When CuW3 [Immm] is calculated with GGA-PBEsol, the DOS near EF (about ±0.2 eV) is 0.689 states/eV per atom and the ⟨vF⟩ is 4.022 10⁵ m/s.
When NaTi2O4 [Fd-3m, no. 227] is calculated with LAK (remark: doubtful: it includes the strain energy of another functional's geometry), the ΔE relative to Pnma is 35.74 meV per atom.
We ran MACE-MPA-0 (machine-learned potential) on Cd2SnS3 [C2/c, no. 15] and found that its volume per atom is 22.3 Å³ per atom.
We ran PET-OMat-S+D3(BJ) (machine-learned potential) on C5H8F4N2O [C2/c, no. 15] (pressure: 1.5 GPa) and found that its volume per atom is 8.2 Å³ per atom. Measurements on C5H8F4N2O (C2/c) at ambient pressure find a volume of 9.04 Å³/atom (93 K, diffraction).
When C4H5PO4S [P-1, no. 2] is calculated with rVV10, the D_calc is 1.683 g cm⁻³, the ⟨dNN⟩ is 1.267 Å, the a is 7.135 Å, the lattice constant b is 7.529 Å, the c is 8.305 Å and the mean radius of the first coordination shell around the phosphorus site is 1.425 Å.
When MnNi3Al2 [P-3m1, no. 164] is calculated with r²SCAN, the D_calc is 6.633 g cm⁻³, the ⟨dNN⟩ is 2.479 Å, the a is 4.067 Å, the c is 9.964 Å and the average of the 8 shortest interatomic distances from the Ni site is 2.491 Å.
When B3N2As [R32] is calculated with HSE06, the calculated min. direct gap is 2.483 eV.
We ran vdW-DF3-opt2 on ZrSi5N8 [I-4] and found that its calculated min. direct gap is 3.361 eV.
We ran GGA-PBEsol on Cd7S2Se2Te3 [C2/m, no. 12] and found that its DOS near EF (about ±0.4 eV) is 0.240 states/eV per atom.
When Nb4Mo8IrRh3 [Cm, no. 8] ((001)-plane biaxial strain: +3%, cell clamped out of plane) is calculated with r²SCAN, the ⟨dNN⟩ is 2.610 Å, the shortest bond length from Mo to its first coordination sphere is 2.517 Å and the longest Mo–neighbour distance in the first coordination sphere is 3.328 Å.
We ran GGA-PBEsol on A15 V3Co and found that its volume per atom is 12.1 Å³ per atom.
When ZrV3O6 [R-3, no. 148] (keeping the ZrNb3O6 lattice) is calculated with PBEsol+DMFT, the maximum PM-phase persistent d-shell moment is 1.951 Bohr magnetons and the largest instantaneous d-electron local moment is 2.224 Bohr magnetons.
When PrPtPdIn [P63mc] is calculated with r²SCAN+SOC, the DOS near EF (about ±0.2 eV) is 1.415 states/eV per atom, the highest spin magnetic moment among all atomic sites is 1.985 Bohr magnetons and the largest magnitude of the atomic orbital moment μL is 0.482 Bohr magnetons.
We ran HSE06 on In3GaN3Sb [Amm2, no. 38] and found that its calculated bandgap energy is 0.00 eV.
When Sr2InBiO2Te3 [Cm, no. 8] is calculated with SevenNet-l3i5 (machine-learned potential), the bulk modulus B is 34 GPa.
When TaCo5 [Cmmm, no. 65] (spins antiparallel between neighbouring (100) planes) is calculated with GGA-PBEsol, the DOS near EF (about ±0.4 eV) is 1.617 states/eV per atom, the highest spin magnetic moment among all atomic sites is 0.000 Bohr magnetons and the relative energy (reference: run with ferromagnetic initial moments) is 41.68 meV per Co atom.
We ran PET-OMat-S (machine-learned potential) on Mn3Cu2Cd3 [Immm, no. 71] and found that its bulk modulus B is 78 GPa.
We ran r²SCAN on MnCo3Al2 [P-3m1] and found that its volume per atom is 11.4 Å³ per atom.
When Mo3S4 [R-3] (+1.5% shear strain between [11-20] and [0001]) is calculated with r²SCAN, the strain energy is 0.487 meV per atom and the shearing stress (τ) is 0.567 GPa.
We ran GGA-PBEsol on VFe3 [Pm-3m, no. 221] (remark: doubtful) and found that its bulk modulus B is 245 GPa.
We ran GGA-PBEsol on LuSbO4 [I4_1/amd, no. 141] and found that its me* is 0.32 m_e.
When ZrPdSi [P-62m, no. 189] is calculated with LDA, the formation energy from the elements is -1.05 eV/atom.
When ordered PtSe1.2Te0.8 [P-3m1, no. 164] ([1-100] axis strained uniaxially by -0.75%) is calculated with HSE06+D3(BJ), the calculated bandgap energy is 0.00 eV.
When Ag2HgSnSTe3 [Cm, no. 8] is calculated with PET-OMat-S (machine-learned potential), the volume per atom is 32.3 Å³ per atom.
When LaNi12B6 [R-3m, no. 166] is calculated with GGA-PBEsol, the C33 is 341.0 GPa, the C44 is 110.9 GPa, the νH is 0.287, the longitudinal sound velocity vl (polycrystalline) is 6.646 km s⁻¹, the S-wave velocity of the polycrystalline material is 3.634 km s⁻¹ and the θD from elastic constants is 560.3 K.
We ran LDA (VWN) on Ba2Ca2Sb2Se [I4/mmm, no. 139] and found that its calculated bandgap energy is 0.46 eV.
When ZnPo [P6_3mc, no. 186] ((0001) biaxial strain, ε = +2%) is calculated with HSE06, the calculated min. direct gap is 0.325 eV, the strain energy is 6.203 meV per atom and the half-trace of the in-plane stress tensor (compression negative) is 1.844 GPa.
We ran PET-OMat-S (machine-learned potential) on TiAgSi2 [P4/nmm] and found that its Voigt–Reuss–Hill shear modulus is 60.52 GPa, its Young's modulus (Voigt–Reuss–Hill average) is 155.1 GPa, its C11 is 186.8 GPa, its C12 is 132.3 GPa, its C13 is 69.84 GPa and its C33 is 167.0 GPa.
When Cd3Be2Se4Te [Imm2] is calculated with LDA, the formation energy from the elements is -0.53 eV/atom.
When RuFe2Al3 [P4/mmm] is calculated with LDA, the net magnetic moment μ is 0.21 μB/atom.
When Mg3Y3RhCuZn [P-62m, no. 189] is calculated with r²SCAN, the DOS near EF (about ±0.4 eV) is 0.694 states/eV per atom and the energy per atom referenced to the P-6 atomic arrangement is 1.062 meV per atom.
We ran HSE06 on ordered Sr0.5Ca0.5Cu2O2 [I-4m2, no. 119] (sheared by +4.5% between the [100] and [001] axes) (remark: doubtful: the cells may differ in a second way, such as a distortion that only some of them made, so their differences needn't come from the stated change) and found that its shortest bond length from Ca to its first coordination sphere is 2.290 Å and its longest Ca–neighbour distance in the first coordination sphere is 2.303 Å.